First-principles data

Task: estimate the r2SCAN result for tetragonal Ca<sub>2</sub>Mn<sub>5</sub>Ga<sub>3</sub> (space group I4/mmm, No. 139) (remark: the magnetic order is undecided).
Answer: magnetic moment 1.17 μ_B/atom

Task: estimate the r2SCAN result for CoFeMn4Ge4 (space group Pmm2, orthorhombic).
Answer: formation enthalpy -0.13 eV/atom

Q: What does r2SCAN give for tetragonal magnesium indium sulfide (space group I-4, No. 82)?
A: The calculated minimum direct band gap is 2.47 eV.

Q: What does r2SCAN give for monoclinic AgScZr<sub>2</sub>O<sub>6</sub> (space group P2/m, No. 10)?
A: The magnetic moment is 0.00 μ_B/atom.

Task: estimate the r2SCAN+U result for TiTcO4 (space group P21/c).
Answer: formation enthalpy -2.53 eV/atom

Q: What does r2SCAN give for ThTi2N4 (space group R-3m)?
A: The V/N is 13.5 Å³ per atom.

Task: estimate the HSE06 result for triclinic ordered CaZr<sub>0.75</sub>Ti<sub>0.25</sub>O<sub>3</sub> (space group P-1, No. 2).
Answer: magnetic moment 0.00 μ_B/atom

As measured, ScP3O9 (I-43d) has a volume of 14.33 Å³/atom (diffraction).
Task: estimate the r2SCAN result for ScP3O9 (space group R32).
Answer: V/N 18.0 Å³ per atom

Task: estimate the r2SCANh result for monoclinic ordered Rb<sub>0.5</sub>K<sub>2.5</sub>Na<sub>2</sub>Lu<sub>7</sub>O<sub>13</sub> (space group Pm, No. 6).
Answer: V/N 14.4 Å³ per atom

Task: estimate the r2SCAN result for rhombohedral LiMg<sub>3</sub>Mn<sub>2</sub>H<sub>12</sub> (space group R-3m, No. 166).
Answer: ρ<sub>calc</sub> 2.42 g/cc, E<sub>coh</sub> 2.47 eV/atom and density of states at the Fermi level 0.136 per eV per atom

Q: What does r2SCAN+U give for orthorhombic copper pyrovanadate (space group Fdd2, No. 43)?
A: The magnetic moment is 0.00 μ_B/atom.

Q: What does r2SCAN+U give for orthorhombic lithium nickel vanadate (space group Imma, No. 74) (element: Li)?
A: The avg. E<sub>bind</sub> of Li in the lattice is 4.78 eV/atom, the average voltage for complete lithium deintercalation is 4.78 V and the V<sub>avg</sub> for complete Li removal is 4.78 V.

Task: estimate the r2SCAN+U result for rhombohedral Mg<sub>3</sub>Ni<sub>3</sub>MnO<sub>8</sub> (space group R-3m, No. 166).
Answer: max. atomic moment 2.66 Bohr magnetons, μ_0M_s 0.24 T and magnetic energy difference ΔE = E<sub>other</sub> − E<sub>FM</sub> (lowest-energy other order) -10 meV per magnetic atom

Task: estimate the r2SCAN result for Ti2Ga3 (space group P4/m).
Answer: ρ<sub>calc</sub> 6.54 g/cc, formation energy with respect to competing phases -6 meV atom⁻¹, E<sub>coh</sub> 4.08 eV/atom and density of states at the Fermi level 0.52 per eV per atom

Task: estimate the HSEsol result for cubic cesium hexachloroantimonate (space group F-43m, No. 216).
Answer: V/N 34.9 Å³ per atom

Task: estimate the HSE06 result for tetragonal KTlSe<sub>2</sub> (space group I4/mcm, No. 140).
Answer: calculated minimum direct band gap 2.02 eV, ρ<sub>calc</sub> 5.56 g/cc and formation energy with respect to competing phases -34 meV atom⁻¹

Q: What does r2SCAN+D4 give for hexagonal NbTeSe (space group P6<sub>3</sub>mc, No. 186)?
A: The formation enthalpy is -0.78 eV/atom.

Q: What does r2SCAN give for trigonal TiV<sub>3</sub>Al<sub>2</sub>C<sub>2</sub> (space group P3m1, No. 156)?
A: The magnetic moment is 0.00 μ_B/atom.

Q: What does r2SCAN+rVV10 give for tetragonal CsTl<sub>4</sub>Br<sub>5</sub> (space group P4/mmm, No. 123)?
A: The magnetic moment is 0.00 μ_B/atom.

Task: estimate the optB86b-vdW result for tetragonal Pb<sub>2</sub>SnIF<sub>5</sub> (space group P4mm, No. 99).
Answer: formation enthalpy -2.13 eV/atom

Q: What does PBE give for hexagonal RbCrCl<sub>3</sub>?
A: The ρ<sub>calc</sub> is 2.97 g/cc, the formation energy with respect to competing phases is 86 meV atom⁻¹ and the E<sub>coh</sub> is 3.23 eV/atom.

Task: estimate the r2SCAN result for EuVO4 (space group I41/a).
Answer: elastic shear modulus 59 GPa

Q: What does r2SCAN give for tetragonal SrCaZnIn<sub>7</sub> (space group P4mm, No. 99)?
A: The magnetic moment is 0.00 μ_B/atom.

As measured, KInSn2S6 (trigonal, R-3m) has a band gap of 2.17 eV.
Task: estimate the HSE06 result for monoclinic KInSn<sub>2</sub>S<sub>6</sub> (space group Cm, No. 8).
Answer: calculated band-gap energy 2.59 eV

Task: estimate the r2SCAN result for RbAu4 (space group Cmcm).
Answer: V/N 31.9 Å³ per atom

In experiments on RbMnCl3 (hexagonal, hexagonal BaTiO3 type, P63/mmc), the density is 3.107 g/cm³ (X-ray density).
Task: estimate the r2SCAN+U+rVV10 result for cubic rubidium manganese trichloride (space group Pm-3m, No. 221).
Answer: ρ<sub>calc</sub> 3.21 g/cc and formation energy with respect to competing phases -11 meV atom⁻¹

Q: What does r2SCAN give for monoclinic LiGe (space group P2/m, No. 10)?
A: The formation enthalpy is -0.25 eV/atom.

Q: What does r2SCAN give for orthorhombic Cu<sub>2</sub>GaSiPS<sub>3</sub> (space group Pmn2<sub>1</sub>, No. 31)?
A: The formation enthalpy is -0.51 eV/atom.

Q: What does r2SCAN give for Ta2Rh6B (space group Fm-3m)?
A: The formation enthalpy is -0.63 eV/atom.

Task: estimate the r2SCAN+rVV10 result for tetragonal KNi<sub>2</sub>P<sub>2</sub> (space group P4/mmm, No. 123).
Answer: ρ<sub>calc</sub> 4.09 g/cc, formation energy with respect to competing phases 83 meV atom⁻¹, E<sub>coh</sub> 4.04 eV/atom and density of states at the Fermi level 0.21 per eV per atom

Task: estimate the r2SCAN result for rhombohedral Sc<sub>2</sub>Ni<sub>2</sub>GeTe (space group R-3m, No. 166) (remark: the magnetic order is undecided).
Answer: magnetic moment 0.02 μ_B/atom

Q: What does r2SCAN give for LiYSe2 (space group R-3m)?
A: The V/N is 23.2 Å³ per atom.